| formula | symmetry | case | functional | remark | result | measured |
|---|---|---|---|---|---|---|
| Sb2AsTe | C2/m | under +3% shear between [010] and [100] | HSE06 | - | computed band gap 0.00 eV | - |
| Ba5BiAsO2 | Cm | - | HSE06 | - | density 5.585 g/cm³; mean distance to the nearest neighbour 2.713 Å; lattice constant a 14.32 Å; lattice constant b 5.533 Å; lattice constant c 7.914 Å; β of the conventional cell 108.1 ° | - |
| MoNi3 | Pmmn | +1.2% biaxial strain in the (010) plane | HSE06 | - | computed band gap 0.00 eV | - |
| GaB3N2P2 | - | two-dimensional structure, +1% in-plane uniaxial strain perpendicular to the shortest lattice vector | HSEsol | doubtful | electron affinity 3.28 eV | - |
| UNiSn5 | P4/mmm | - | PET-OMat-S (machine-learned potential) | - | volume 23.5 Å³ per atom | - |
| SnMo2S5Te | P3m1 | - | r2SCAN+D3(BJ) | - | computed band gap 0.00 eV | - |
| K2PdF3I | Amm2 | - | PBEsol | - | electron effective mass 0.94 electron masses | - |
| ordered GaTe0.5Se0.5 | P-3m1 | P-3m1 ordering, 0% unlike pairs | LDA | - | computed band gap 0.33 eV | GaTe0.5Se0.5 (alloy, monoclinic, C2/m): band gap = 1.8 eV (nanostructure, photoluminescence) |
| Ti2NbNi3Cu3Al3 | Imm2 | - | PBEsol | - | density of states within about 0.4 eV of the Fermi level 0.389 states/eV per atom | - |
| Au-Co compound Au7Co | Fm-3m | - | SevenNet-l3i5 (machine-learned potential) | not the ground state | volume 17.3 Å³ per atom | - |
| Cu-Al compound CuAl8 | I4/mmm | ε_biax = +2% in the (001) plane | MACE-MPA-0 (machine-learned potential) | - | volume 16.2 Å³ per atom | - |
| K2Li2HfS4 | C2/m | - | AM05 | doubtful: it includes the strain energy of another functional's geometry | formation energy -1.38 eV per atom | - |